Computed values

| Formula | Space group | Theory | Mean atomic volume [Å³/atom] | observed |
|---|---|---|---|---|
| LiNbO3-type zinc metagermanate | R3c | MACE-MPA-0 (machine-learned potential) | 9.9 | - |
| InGa₂ScO₆ | Cm | DFT (PBE) | 12.3 | - |
| 2H-tungsten telluride | - | rev-vdW-DF2 | 25.6 | - |
| Si2CGe | P3m1 | PET-OMAD-S (machine-learned potential) | 15.0 | - |
| ordered IrAl₀.₅Ga₀.₅ | P4/mmm | DFT (PBEsol) | 13.6 | - |
| Ti₂IrNiGe₂ | Pmn2₁ | DFT (r2SCAN) | 14.6 | - |
| RhPd₂ | P3̄m1 | DFT-LDA | 13.8 | - |
| KNaLi6Pb2O8 | P1 | DFT (PBEsol) | 12.0 | - |
| ordered Sn₀.₅Si₀.₅ | Cmc2₁ | GFN1-xTB (tight binding) | 27.5 | - |
| SiC₃ | P4̄m2 | DFT (PBEsol) | 7.9 | - |
| Ni (nickel) | Fm3̄m | rSCAN | 10.5 | volume 10.94 Å³/atom (diffraction) |
| BaCuO₃ | P6₃/mmc | SevenNet-0 (machine-learned potential) | 14.1 | - |